First-principles data

Q: What does MS2 give for TlCsTe in P3m1, No. 156?
A: The calculated electronic band gap is 1.59 eV.

Task: estimate the DFT-HSE06 result for CuIrMg₄ in I422, No. 97 (at 10 GPa).
Answer: DOS near EF (about ±0.2 eV) 0.132 states/eV per atom

Task: estimate the optB86b-vdW result for MoSn₃S₆Se₂ in P3m1, No. 156.
Answer: calculated electronic band gap 0.00 eV

Task: estimate the HISS result for Zr₂Hf₂O in P4/mmm, No. 123.
Answer: calculated electronic band gap 0.00 eV

Task: estimate the DFT-HSE06 result for In₂ZnGeN₄ in I4̄2m, No. 121.
Answer: atomic volume 13.3 Å³ per atom

Task: estimate the PET-OMAD-S (machine-learned potential) result for InAl₃P₂As₂ in Pmm2, No. 25.
Answer: bulk elastic modulus 71 GPa

Q: What does vdW-DF-cx give for Mo₂VP₃ in R32, No. 155?
A: The DOS near EF (about ±0.4 eV) is 0.518 states/eV per atom.

Task: estimate the DFT-HSE06 result for ZnMg₅Te₆ in P3̄1m, No. 162 (-2% uniaxial strain along [0001]) (remark: without LO-TO splitting).
Answer: highest phonon wavenumber at q = 0 (without LO–TO splitting) 303 cm-1

Q: What does DD-r2SCANH give for Ca₂BaO₃ in Immm, No. 71?
A: The calculated electronic band gap is 5.14 eV.

Task: estimate the WC result for cubic BAs in F-43m.
Answer: atomic volume 13.6 Å³ per atom
In the lab, it shows a volume of 13.63 Å³/atom (diffraction).

Task: estimate the PET-OMat-S (machine-learned potential) result for NiLaGe in P4/nmm, No. 129.
Answer: VRH shear modulus G 28.09 GPa, Young's modulus (Voigt–Reuss–Hill average) 73.88 GPa, elastic modulus C11 122.4 GPa, elastic modulus C12 36.95 GPa, elastic modulus C13 47.71 GPa and elastic modulus C33 91.73 GPa

Q: What does DFT (LDA) give for Ca₂SeH₂ in I4/mmm, No. 139?
A: The CBM effective mass is 0.44 m₀.

Q: What does r2SCAN+rVV10 give for chromium hexafluoride (CrF₆) in R3̄, No. 148 (at 2 GPa) (remark: without LO-TO splitting)?
A: The highest phonon wavenumber at q = 0 (without LO–TO splitting) is 726 cm-1.

Q: What does r2SCAN+D3(BJ) give for SnZrSe₂Te₂ in Pm, No. 6?
A: The atomic volume is 29.6 Å³ per atom.

Q: What does HSE12s give for HfSeH2 in R3m (on the lattice of HfSH2)?
A: The calculated Eg (direct) is 1.255 eV.

Task: estimate the RPA@PBEsol result for Co₃CrTa₂ in R3̄m, No. 166 (remark: doubtful: it includes the strain energy of another functional's geometry).
Answer: formation enthalpy -0.16 eV/atom

Q: What does DFT-HSE06 give for Hf6CO2 in P-31m?
A: The DOS near EF (about ±0.2 eV) is 0.537 states/eV per atom.

Q: What does PBEsol+DMFT give for CoIrSi₂ in P2₁, No. 4?
A: The largest lasting magnetic moment of any d shell in the paramagnetic regime is 0.085 μB, the largest instantaneous d-electron local moment is 1.331 μB and the quasiparticle mass renormalization is 1.227.

Q: What does MGGAC give for MgSrAsH in P3m1, No. 156?
A: The CBM effective mass is 0.39 m₀.

Q: What does DFT-PBEsol give for GaHg₂CuTeSe₂S in P1, No. 1?
A: The polycrystalline transverse sound velocity is 1.685 km/s and the Debye temperature derived from elastic moduli is 192.0 K.

Q: What does PET-OMat-S (machine-learned potential) give for Cd₃HgSe₃Te in P3m1, No. 156?
A: The formation enthalpy is -0.48 eV/atom.

Task: estimate the PET-MAD-S 1.6 (machine-learned potential) result for LiKSe₆At₂ in R3, No. 146 (remark: without LO-TO splitting).
Answer: highest phonon wavenumber at q = 0 (without LO–TO splitting) 345 cm-1

Q: What does PBEsol+D3(BJ) give for carbon diselenide (CSe₂) in Cmce, No. 64 (at 1.5 GPa) (remark: doubtful: it relaxed to a cell whose proportions differ from the given one's by over 8%)?
A: The min. optical phonon freq. at Γ (imag. as negative) is 52.28 cm-1.

Task: estimate the DFT-PBEsol result for Zn₅CdSSe₅ in Cm, No. 8 (+2.4% shear strain between [001] and [010]).
Answer: energy difference ΔE with respect to the unstrained lattice 0.937 meV atom⁻¹ and shear stress σs 0.552 GPa

Q: What does DFT-PBEsol give for TaCs₃S₄ in I4̄3m, No. 217 (on the lattice of Tl3TaS4) (remark: without LO-TO splitting)?
A: The highest phonon wavenumber at q = 0 (without LO–TO splitting) is 425 cm-1.

Task: estimate the HSEsol result for potassium azide (KN₃) in R3̄m, No. 166.
Answer: calculated electronic band gap 5.48 eV

Q: What does DFT-HSE06 give for GaCuMg₄ in I422, No. 97?
A: The formation enthalpy is -0.11 eV/atom.

Q: What does DFT-r2SCAN give for SbGa3P2As2 in P3m1 (at 4 GPa)?
A: The DOS near EF (about ±0.2 eV) is 0.247 states/eV per atom.

Task: estimate the DFT-r2SCAN result for GaCd₂AuTe₄ in I4̄2m, No. 121.
Answer: CBM effective mass 0.04 m₀

Task: estimate the DFT-PBEsol result for CdMg₂BeTe₄ in Cm, No. 8.
Answer: polycrystalline longitudinal sound velocity 3.663 km/s, polycrystalline transverse sound velocity 1.836 km/s and Debye temperature derived from elastic moduli 196.5 K

Task: estimate the DFT-PBEsol result for O3-sodium cobalt oxide in R3̄m, No. 166 (+1% biaxial strain in the (0001) plane).
Answer: energy difference ΔE with respect to the unstrained lattice 2.023 meV atom⁻¹

Task: estimate the DFT-HSE06 result for ZrTiC2 in Pmmn.
Answer: atomic volume 11.5 Å³ per atom